According to PET-OMAD-S (machine-learned potential), trigonal CV2 in No. 164 (+1% biaxial strain parallel to (11-20)) has a mean atomic volume of 10.7 Å³ per atom. As measured, unstrained CV2 (Pbcn) has a volume of 10.99 Å³/atom (diffraction).
At the r2SCAN level, rhombohedral Ga7NP3As3 in No. 160 shows a mean atomic volume of 20.0 Å³ per atom.
At the HSE06 level, alpha-quartz germanium oxide (remark: doubtful) shows a hole effective mass (harmonic mean over directions) of 3.783 mₑ.
At the MACE-MPA-0+D3(BJ) (machine-learned potential) level, Ag2TeBr6 in R-3 shows a lowest zone-center optical phonon frequency (negative if imaginary) of 23.83 cm-1.
At the BEEF-vdW level, monoclinic Ti2V4MoWSi4 in No. 8 (remark: doubtful: it includes the strain energy of another functional's geometry) shows a ΔE_f of -0.24 eV/atom.
According to PBEsol, orthorhombic aluminium arsenate in No. 20 ((001)-plane biaxial strain: -3%, cell clamped out of plane) has a theoretical smallest valence-to-conduction band gap at the same k-point of 3.954 eV.
According to LDA, trigonal InAlB2N4 in No. 156 has a lowest zone-center optical phonon frequency (negative if imaginary) of 83.37 cm-1.
At the PBEsol level, DyCuOSe in P4/nmm (-1.5% biaxial strain in the (100) plane) shows a lattice parameter c of 8.446 Å, a ρ of 8.559 g/cm³, an average nearest-neighbor distance ⟨d_NN⟩ of 2.337 Å, a smallest first-neighbour distance of oxygen of 2.216 Å, a maximum first-shell O–neighbour separation r_max of 2.234 Å and a relative change in the (100) interplanar spacing of 0.622 %. Measurements on unstrained DyCuOSe (P4/nmm) find c = 8.709 Å.
At the PBEsol level, rhombohedral Mg2Cd3S2Te3 in No. 160 (with the lattice vectors of Mg2Zn3S2Te3) shows a hole effective mass (harmonic mean over directions) of 0.292 mₑ.
According to EV93, triclinic C4H5N3O2 in No. 1 (at 6 GPa) (remark: doubtful) has an electron effective mass of 2.43 mₑ.
According to SOGGA, Fe5Co2Ni in Cmm2 (-2% uniaxial strain along [100]) has a theoretical E_g of 0.00 eV.
According to PBEsol, rhombohedral WRu2Co in No. 166 has a mean atomic volume of 13.4 Å³ per atom.
At the r2SCAN+D3(BJ) level, trigonal InAl2B5N8 in No. 156 shows a near-Fermi-level density of states (DOS, window half-width ≈ 0.4 eV) of 0.187 states/eV per atom.
According to LDA, Sc2CS in R-3m has a near-Fermi-level density of states (DOS, window half-width ≈ 0.2 eV) of 0.072 states/eV per atom.
According to PBEsol, hexagonal NbVRh6 in No. 187 has a near-Fermi-level density of states (DOS, window half-width ≈ 0.2 eV) of 0.632 states/eV per atom.
At the PBEsol level, tetragonal HfRuIn5 in No. 123 shows a ΔE_f of -0.10 eV/atom.